{"compound": "rock-salt LaN", "method": "r²SCAN", "lattice constant a [Å]": 5.305, "mass per unit volume [g/cm3]": 6.801, "average distance from each atom to its closest neighbor [Å]": 2.653, "shortest N–neighbor distance in the first coordination shell [Å]": 2.653, "longest center-to-vertex distance in the N coordination polyhedron [Å]": 2.653, "measured": "a = 5.295 Å (NaCl type), density = 6.9 g/cm³ (X-ray density)"}
{"compound": "layered perovskite Sr2Nb2O7", "space_group": "Cmc21", "system": "-1.6% uniaxial strain along [001]", "method": "r²SCAN", "lattice constant a [Å]": 3.986, "b lattice parameter [Å]": 27.00, "unit cell dimension c [Å]": 5.644, "mass per unit volume [g/cm3]": 5.172, "average distance from each atom to its closest neighbor [Å]": 2.014, "shortest O–neighbor distance in the first coordination shell [Å]": 1.822, "measured": "Sr2Nb2O7 (Cmc21): a = 3.933, b = 26.726, c = 5.683 Å (diffraction, on the paper's own axes); unstrained Sr2Nb2O7 (Cmc21): density = 5.206 g/cm³ (from XRD lattice parameters)"}
{"compound": "rhombohedral Hf3 In2", "space_group": "R-3m", "system": "at 0.5 GPa", "method": "r²SCAN", "lattice constant a [Å]": 4.937, "unit cell dimension c [Å]": 15.28, "mass per unit volume [g/cm3]": 11.82, "average distance from each atom to its closest neighbor [Å]": 2.958, "shortest In–neighbor distance in the first coordination shell [Å]": 2.883, "longest center-to-vertex distance in the In coordination polyhedron [Å]": 3.606}
{"compound": "trigonal Cd4 Pb2 S1 Se5", "space_group": "P3m1", "method": "HSE", "lattice constant a [Å]": 4.348, "unit cell dimension c [Å]": 23.01, "mass per unit volume [g/cm3]": 5.691, "average distance from each atom to its closest neighbor [Å]": 2.705}
{"compound": "monoclinic Ce1 P4 Rh4 Y3", "space_group": "C2", "system": "+1% biaxial strain in the (001) plane", "method": "r²SCAN", "lattice constant a [Å]": 5.648, "b lattice parameter [Å]": 14.44, "unit cell dimension c [Å]": 5.533, "mass per unit volume [g/cm3]": 6.934, "average distance from each atom to its closest neighbor [Å]": 2.554, "shortest Rh–neighbor distance in the first coordination shell [Å]": 2.324}
{"compound": "tetragonal Ag3 Al3 Co2", "space_group": "P4/mmm", "system": "at 5 GPa", "method": "GGA-PBEsol", "lattice constant a [Å]": 2.985, "unit cell dimension c [Å]": 12.15, "mass per unit volume [g/cm3]": 8.007, "average distance from each atom to its closest neighbor [Å]": 2.517, "shortest Al–neighbor distance in the first coordination shell [Å]": 2.373, "longest center-to-vertex distance in the Al coordination polyhedron [Å]": 3.249}
{"compound": "orthorhombic F6 N1 O2 Pd1", "space_group": "Cmmm", "method": "r²SCAN+D3(BJ)", "lattice constant a [Å]": 6.461, "b lattice parameter [Å]": 6.852, "unit cell dimension c [Å]": 5.485, "mass per unit volume [g/cm3]": 3.643, "average distance from each atom to its closest neighbor [Å]": 1.656}
{"compound": "monoclinic As2 Ta1", "space_group": "C2/m", "system": "-3% uniaxial strain along [010]", "method": "r²SCAN", "lattice constant a [Å]": 9.405, "b lattice parameter [Å]": 3.319, "unit cell dimension c [Å]": 7.840, "mass per unit volume [g/cm3]": 10.31, "average distance from each atom to its closest neighbor [Å]": 2.595, "shortest Ta–neighbor distance in the first coordination shell [Å]": 2.651, "measured": "As2 Ta1 (monoclinic OsGe2-type, C2/m): a = 9.337, b = 3.385, c = 7.771 Å (C2/m setting, powder XRD, on the paper's own axes); unstrained As2 Ta1 (NbAs2 type, C2/m): density = 10.34 g/cm³ (X-ray density, X-ray diffraction)"}
{"compound": "hexagonal K1 Sb1 Sn1", "space_group": "P63mc", "method": "r²SCAN", "lattice constant a [Å]": 4.416, "unit cell dimension c [Å]": 13.10, "mass per unit volume [g/cm3]": 4.198, "average distance from each atom to its closest neighbor [Å]": 3.132, "measured": "a = 4.359, c = 13.15 Å (experimental value quoted from Lii and Haushalter)"}
{"compound": "trigonal Be5 Cd3 S4 Se4", "space_group": "P3m1", "system": "at 4 GPa", "method": "HSE", "lattice constant a [Å]": 3.681, "unit cell dimension c [Å]": 25.31, "mass per unit volume [g/cm3]": 4.622, "average distance from each atom to its closest neighbor [Å]": 2.223, "shortest Be–neighbor distance in the first coordination shell [Å]": 2.037, "longest center-to-vertex distance in the Be coordination polyhedron [Å]": 2.242}
{"compound": "trigonal Ga2 O6 Sc1 Y1", "space_group": "P-3", "method": "r²SCAN", "lattice constant a [Å]": 5.877, "unit cell dimension c [Å]": 11.65, "mass per unit volume [g/cm3]": 5.281, "average distance from each atom to its closest neighbor [Å]": 1.983}
{"compound": "triclinic C6H16O4P2", "space_group": "P-1", "system": "at 4 GPa", "method": "HSE06+D3", "lattice constant a [Å]": 4.555, "b lattice parameter [Å]": 6.120, "unit cell dimension c [Å]": 8.145, "mass per unit volume [g/cm3]": 1.706, "average distance from each atom to its closest neighbor [Å]": 1.116, "shortest C–neighbor distance in the first coordination shell [Å]": 1.090, "measured": "C6H16O4P2 (P-1): a = 5.109, b = 6.242, c = 8.88 Å (single crystal, 294.2 K, single-crystal X-ray diffraction, on the paper's own axes)"}
{"compound": "Mn13Fe3", "space_group": "Amm2", "system": "-1.2% biaxial strain in the (100) plane", "method": "GGA-PBEsol", "remark": "doubtful", "lattice constant a [Å]": 7.095, "b lattice parameter [Å]": 6.788, "unit cell dimension c [Å]": 6.923, "mass per unit volume [g/cm3]": 8.783, "average distance from each atom to its closest neighbor [Å]": 2.412, "shortest Mn–neighbor distance in the first coordination shell [Å]": 2.405}
{"compound": "rhombohedral P4 Sb1 Y5", "space_group": "R-3m", "system": "-3% biaxial strain in the (10-10) plane", "method": "r²SCAN", "lattice constant a [Å]": 4.096, "unit cell dimension c [Å]": 49.20, "mass per unit volume [g/cm3]": 4.941, "average distance from each atom to its closest neighbor [Å]": 2.806, "shortest Y–neighbor distance in the first coordination shell [Å]": 2.769, "longest center-to-vertex distance in the Y coordination polyhedron [Å]": 3.036}
{"compound": "Cd4SSe2Te", "space_group": "P-4m2", "system": "-0.5% uniaxial strain along [001]", "method": "HSE", "lattice constant a [Å]": 4.394, "unit cell dimension c [Å]": 12.23, "mass per unit volume [g/cm3]": 5.394, "average distance from each atom to its closest neighbor [Å]": 2.652, "shortest Cd–neighbor distance in the first coordination shell [Å]": 2.582, "longest center-to-vertex distance in the Cd coordination polyhedron [Å]": 2.802}
{"compound": "orthorhombic Al1 Mo1 Pt1", "space_group": "Cmmm", "method": "r²SCAN", "lattice constant a [Å]": 3.831, "b lattice parameter [Å]": 11.54, "unit cell dimension c [Å]": 4.122, "mass per unit volume [g/cm3]": 11.59, "average distance from each atom to its closest neighbor [Å]": 2.595}
{"compound": "monoclinic Te8 W5", "space_group": "C2/m", "system": "+0.75% uniaxial strain along [001]", "method": "r²SCAN", "lattice constant a [Å]": 12.56, "b lattice parameter [Å]": 7.759, "unit cell dimension c [Å]": 8.980, "mass per unit volume [g/cm3]": 10.23, "average distance from each atom to its closest neighbor [Å]": 2.687, "shortest W–neighbor distance in the first coordination shell [Å]": 2.650}
{"compound": "Zn6S3SeTe2", "space_group": "Cm", "method": "GGA-PBEsol", "lattice constant a [Å]": 14.78, "b lattice parameter [Å]": 3.987, "unit cell dimension c [Å]": 9.505, "mass per unit volume [g/cm3]": 5.070, "average distance from each atom to its closest neighbor [Å]": 2.392, "lattice angle β of the conventional cell [°]": 105.9}
{"compound": "TaMo3Se6Te2", "space_group": "Cm", "method": "r²SCAN+D3(BJ)", "lattice constant a [Å]": 27.12, "b lattice parameter [Å]": 3.397, "unit cell dimension c [Å]": 5.884, "mass per unit volume [g/cm3]": 7.505, "average distance from each atom to its closest neighbor [Å]": 2.571, "lattice angle β of the conventional cell [°]": 102.1}
{"compound": "tetragonal Al3 Nb1 Ru2", "space_group": "P4/mmm", "method": "r²SCAN", "lattice constant a [Å]": 2.983, "unit cell dimension c [Å]": 9.712, "mass per unit volume [g/cm3]": 7.227, "average distance from each atom to its closest neighbor [Å]": 2.593, "shortest Al–neighbor distance in the first coordination shell [Å]": 2.519, "longest center-to-vertex distance in the Al coordination polyhedron [Å]": 2.983}
{"compound": "rhombohedral F6 Ge4 S1", "space_group": "R3", "method": "r²SCAN+rVV10", "lattice constant a [Å]": 8.274, "unit cell dimension c [Å]": 9.365, "mass per unit volume [g/cm3]": 3.917, "average distance from each atom to its closest neighbor [Å]": 1.942}
{"compound": "monoclinic Ba1 Cl1 S1", "space_group": "C2/m", "method": "r²SCAN", "lattice constant a [Å]": 6.784, "b lattice parameter [Å]": 6.674, "unit cell dimension c [Å]": 8.018, "mass per unit volume [g/cm3]": 3.820, "average distance from each atom to its closest neighbor [Å]": 2.735, "lattice angle β of the conventional cell [°]": 101.1}
{"compound": "trigonal O6 Ru1 Sr1 Te1", "space_group": "P312", "system": "-1.5% biaxial strain in the (0001) plane", "method": "HSE", "lattice constant a [Å]": 5.141, "unit cell dimension c [Å]": 5.460, "mass per unit volume [g/cm3]": 5.479, "average distance from each atom to its closest neighbor [Å]": 1.995, "shortest O–neighbor distance in the first coordination shell [Å]": 1.920, "longest center-to-vertex distance in the O coordination polyhedron [Å]": 1.974}
{"compound": "Ti2NbCo3", "space_group": "Amm2", "method": "GGA-PBEsol", "lattice constant a [Å]": 4.254, "b lattice parameter [Å]": 2.690, "unit cell dimension c [Å]": 13.94, "mass per unit volume [g/cm3]": 7.609, "average distance from each atom to its closest neighbor [Å]": 2.487, "shortest Ti–neighbor distance in the first coordination shell [Å]": 2.407}